Simulation summary

| Formula | Space group | Case | Functional | Remark | Result | experiment |
|---|---|---|---|---|---|---|
| WMoSe3Te | - | nanosheet, uniaxial ΔL/L0 = +1.5% along the in-plane direction orthogonal to a shortest lattice vector | RPBE | doubtful | CBM depth below vacuum 3.9 eV | - |
| thortveitite-type indium disilicate | - | - | PBE | - | average volume per atom 12 Å³/atom | volume = 11.89 Å³/atom (300 K, diffraction) |
| TiMoCo4 | F-43m | - | PBE | - | N(E) within ~0.2 eV of EF 1.776 states/eV per atom; spin polarization P close to the Fermi level -5.56 %; maximum atom-resolved spin moment 0.270 Bohr magnetons | - |
| hafnium silicate | F-43m | - | PBE0@PBE | - | calculated minimum direct band gap 7.126 eV | - |
| CoNiSe2 | P-3m1 | - | PBEsol | - | density ρ 7.957 g/cc; average nearest-neighbor distance 2.427 Å; a 3.613 Å; length of lattice vector c 5.086 Å; mean Co-site bond distance (CN = 8) 2.444 Å | - |
| α-tin monoxide | P4/nmm | - | r2SCAN+D3(BJ) | - | average volume per atom 17 Å³/atom | volume = 18.13 Å³/atom (296 K, diffraction) |
| wurtzite aluminum phosphide | P6_3mc | - | GFN1-xTB (tight binding) | - | elastic stiffness coefficient c44 30.64 GPa | - |
| Sn4C3Ge | Amm2 | - | r2SCAN | - | formation energy from the elements 0.8 eV/atom | - |
| Mg2Cd3Hg3Se8 | P222 | - | vdW-DF-cx | - | average volume per atom 29 Å³/atom | - |
| Sr2TiBiO6 | P4/mmm | - | PBEsol | doubtful: it includes the strain energy of another functional's geometry | formation energy from the elements -2.5 eV/atom | - |
| Na4Hg2SbAs | Amm2 | - | PBE | - | calculated band gap 0.0 eV | - |
| Y2AlBN4 | Cm | pressure: 7.5 GPa | PBE0@PBE | - | calculated minimum direct band gap 4.112 eV | - |
| V2O2Se | I4_1md | pressure: 4.5 GPa | PBEsol | - | a 5.365 Å; length of lattice vector c 8.714 Å; density ρ 5.637 g/cc; average nearest-neighbor distance 1.984 Å; shortest bond length from V to its first coordination sphere 1.877 Å; longest V bond length in the first coordination shell 1.886 Å | - |
| Li2MnF4 | Cmmm | (001) in-plane biaxial strain of +2% | PBEsol | - | total magnetic moment per atom 0.7 Bohr magnetons per atom | - |
| thortveitite-type Mg2As2O7 | C2/m | +3% biaxial strain in the (010) plane, other dimensions held | PBE | - | lowest zone-centre optic mode frequency (negative when imaginary) -93.63 1/cm | - |
| AuAg2Bi2 | Cmce | (100) in-plane biaxial strain of +2.4% | PBE | doubtful | N(E) within ~0.2 eV of EF 0.437 states/eV per atom | - |